Simulation summary

Q: What does r2SCAN give for CoHf6N4 in Cmcm?
A: The ΔH_f is -1.50 eV/atom.

Q: What does r²SCAN+rVV10 give for ZnAl2Se4 in Fd-3m?
A: The average volume per atom is 21.0 Å3/atom.
When ZnAl2Se4 (I-4) is measured, the volume is 23.58 Å³/atom (diffraction).

Task: estimate the r2SCAN result for RbIr2Sb2 in I4/mmm.
Answer: net spin moment 0.00 μB per atom

Task: estimate the r2SCAN result for Sc2CuSi2 in P4/mbm.
Answer: compression modulus 109 GPa

Task: estimate the r2SCAN result for the (102) surface of MgPt2Ga2 in Pmmn.
Answer: surface formation energy 1.06 J/m^2

Q: What does r2SCAN give for Pa4Al3 in P6/mmm?
A: The minimum anti-site pair energy is 1.59 eV.

Task: estimate the r2SCAN result for SmCu2Al in P63/mmc.
Answer: compression modulus 81 GPa

Task: estimate the the study of a defect (r²SCAN, against HSE06's band edges) result for Y-site Co (Co_Y) in M'-YTaO4 in P2/c.
Answer: mid-gap defect formation energy in the most favourable chemical-potential limit 1.11 eV

Q: What does r2SCAN give for the Mn3Pd7 (20-1) surface in C2/m?
A: The surface formation energy is 1.78 J/m^2.

Task: estimate the r2SCAN result for a neutral vacant O site (Va_O) in CaCu3Ga2Sb2O12 in Pn-3 (O-rich).
Answer: formation enthalpy 3.78 eV

Q: What does r2SCAN give for Ho2CuSi3 in Fmmm?
A: The minimum anti-site pair energy is 0.40 eV.

Task: estimate the HSE06 result for Bi14Te13S8 in R3.
Answer: calculated direct band gap 0.79 eV

Task: estimate the r2SCAN result for the ZrTi2 (10-12) surface in P6/mmm.
Answer: surface formation energy 1.92 J/m^2

Task: estimate the optB86b-vdW result for HfTiSe4 in P2/m.
Answer: ΔH_f -1.23 eV/atom

Task: estimate the HSE06 result for Sr7W4O19 in C2/m.
Answer: calculated direct band gap 4.31 eV, calculated fundamental gap including spin–orbit effects 4.25 eV, density ρ 6.90 g/cm3 and decomposition energy (negative if stable) 6 meV atom⁻¹

Task: estimate the r2SCAN result for the beta-CoGa (110) surface (slab: large).
Answer: r2SCAN-calculated hydrogen adsorption energy ΔE_H -0.38 eV, r2SCAN-calculated sulfur adsorption energy ΔE_S -1.46 eV and E_ads(H) − E_ads(S) (r2SCAN) 1.07 eV

Task: estimate the r2SCAN result for ScIr2In in Fm-3m.
Answer: density ρ 13.68 g/cm3, E_coh 5.90 eV/atom and total DOS at the Fermi energy 0.113 per eV per atom

Q: What does r2SCAN give for TaPd9Ga2 in P4/mmm?
A: The elongation of the equilibrium crystal shape is 1, the particle flatness (Wulff model) is 1.16, the largest {hkl} Wulff area fraction is 41 %, the average surface energy of the equilibrium crystal shape is 1.65 J/m^2, the E_f of a 5 nm nanoparticle is -0.321 eV/atom and the equilibrium morphology sphericity is 0.95.

Q: What does an optimally tuned hybrid with spin-orbit coupling give for Cu2InBS4 in I-4?
A: The calculated energy gap is 2.61 eV.

Q: What does r2SCAN give for a neutral vacant Zn site (Va_Zn) in WRh4Zn3 in P4/mmm?
A: The vacancy-induced change in total magnetic moment is 0.00 Bohr magnetons.

Q: What does r2SCAN give for a single tungsten impurity atom in Co28Al in I-43m?
A: The solution energy of W is 0.26 eV, the enthalpy of solution of W at saturation is 0.26 eV and the relaxation volume of the W solute is 1.4 Å3.

Task: estimate the r2SCAN result for the NiGaAlO4 (121) surface in Imma.
Answer: surface formation energy 1.81 J/m^2

Q: What does r²SCAN+rVV10 give for K2In7Bi in P4mm?
A: The ΔH_f is -0.23 eV/atom.

Task: estimate the r²SCAN+rVV10 result for Pr3Si2S8Br in C2/c.
Answer: ΔH_f -1.76 eV/atom